Calculated properties

When Li4 P2 Zn1 [No. 166] is calculated with GGA-PBEsol, the PBEsol thermal expansion mode cancellation ratio −α_neg/α_pos at 300 K is 0.0 % and the 0 K bulk modulus × (average linear CTE at 300 K)² from PBEsol is 43.9 J/(m³ K²). When Ge2TeSe [P21/m] is calculated with r2SCAN+rVV10, the ΔHf is -0.10 eV/atom. When RbTaB2O6 [Cm] is calculated with r²SCAN, the ΔHf is -2.78 eV/atom. When Co1 Si3 Th1 [No. 107] is calculated with r²SCAN, the ρ(300 K) is 25.1 micro-ohm cm. We ran evGW0 from r2SCAN on ordered Ba₀.₅Sr₀.₅TiO₃ [No. 160] and found that its minimum direct band gap (evGW0) is 4.42 eV. In the lab, Ba0.5Sr0.5TiO3 (alloy, Pm-3m) shows a smallest direct gap of 3.96 eV (film, optical transmittance). When lithium calcium silicate [No. 121] is calculated with r²SCAN, the computed direct band gap is 6.73 eV. When barium tellurite [No. 160] is calculated with HSE, the computed direct band gap is 2.22 eV. Experimentally, BaTeO3 (P21/m) has a smallest direct gap of 3.8 eV (powder, diffuse reflectance). When Cd1 Te2 Tl2 [No. 36] is calculated with r2SCAN+rVV10, the min. optical phonon freq. (Γ point) is 26 cm⁻¹ and the ω_max(Γ) with LO–TO splitting is 151 cm⁻¹. We ran r²SCAN on potassium chlorite [No. 63] and found that its magnetic moment per atom is 0.00 μ_B/atom. When SrLuCuTe3 [Cmcm] is calculated with r2SCAN+rVV10, the volumetric mass density is 6.85 g/cc, the energy relative to competing phases is -10 meV per atom and the atomisation energy per atom is 4.37 eV/atom. When Ge3 Lu2 Y2 [No. 199] is calculated with r²SCAN, the magnetic moment per atom is 0.00 μ_B/atom. When thorium nitride iodide [No. 129] is calculated with r2SCAN+rVV10, the min. optical phonon freq. (Γ point) is 63 cm⁻¹, the ω_max(Γ) with LO–TO splitting is 619 cm⁻¹ and the average frequency ω_avg of the polar lattice vibrations is 87 cm⁻¹. When Au2 Li2 Na1 Pd1 [No. 123] is calculated with r²SCAN, the magnetic moment per atom is 0.00 μ_B/atom. When Ca1 Sb2 Zn2 [No. 164] is calculated with r2SCAN+rVV10, the ΔHf is -0.55 eV/atom. We ran GGA-PBEsol on TiVC2 [R-3m] and found that its ωln is 40.8 meV, its clean-limit London penetration depth is 50 nm, its intrinsic coherence length ξ0 is 166 nm, its Fermi-surface variation of the superconducting energy gap Δ is 65 % and its electron–phonon coupling constant times mean square phonon energy is 1255 meV². When Mg2 N3 Ta1 [No. 71] is calculated with r2SCAN, of the electrons alone, at long wavelengths, the optical refractive index is 2.908 and the double refraction is 0.626. When Ba2 Mo1 O5 [No. 99] is calculated with r²SCAN, the maximum e33 over all orientations is 3.00 C/m², the maximum longitudinal piezoelectric strain coefficient d is 29.5 pC/N, the highest longitudinal piezoelectric g coefficient is 142.1 mV m/N, the largest shear piezoelectric strain coefficient in any orientation is 56.0 pC/N, the piezoelectric d coefficient for hydrostatic loading is 32.1 pC/N and the highest electromechanical coupling k² of a plate in the thickness-longitudinal mode is 31.8 %. We ran r2SCAN+rVV10 on Pb2PdMo2Se4 [P-3m1] and found that its signed spin polarisation of the current (majority +, minority −) is 0.0 %, its root-mean-square Fermi speed ⟨v_F²⟩^(1/2) is 6.61 10⁵ m/s, its smallest unscreened plasma frequency for any polarisation direction is 0.45 eV, its resistivity scaling figure of merit ρ0 × λ is 25.5 10⁻¹⁶ Ω m², its ρλ along the best axis is 17.2 10⁻¹⁶ Ω m² and its resistivity times electron mean free path along the axis where the product is largest is 742.9 10⁻¹⁶ Ω m². When H6 Mo1 Y2 Zr2 [No. 139] is calculated with a learned potential, on a structure that the potential relaxed and DFT didn't, the equilibrium volume V0 from ML force field relaxation only (no DFT relaxation) is 12.02 Å³ per atom, the formation energy from a machine-learning potential on its own relaxed structure without DFT relaxation is -0.532 eV/atom and the MLIP energy above competing phases (MLIP-relaxed structure, no DFT relaxation) is 77 meV per atom. We ran r2SCAN+D4 on scandium phosphate [No. 63] and found that its magnetic moment per atom is 0.00 μ_B/atom. When K2 Lu1 S4 Sc1 [No. 10] is calculated with HSE, the computed direct band gap is 3.00 eV and the volumetric mass density is 3.69 g/cc. We ran PBE, from the Fermi surface on Al5 Hf1 Si1 V1 [No. 25] and found that its mean plasma frequency is 1.98 eV. When Bi1 Li1 S1 Se1 [No. 36] is calculated with r2SCAN+D4, the volumetric mass density is 5.52 g/cc. We ran HSE on α-GeSe [Pnma] and found that its computed energy band gap is 1.12 eV. When it is measured, the band gap is 1.0 eV (single crystal, optical absorption).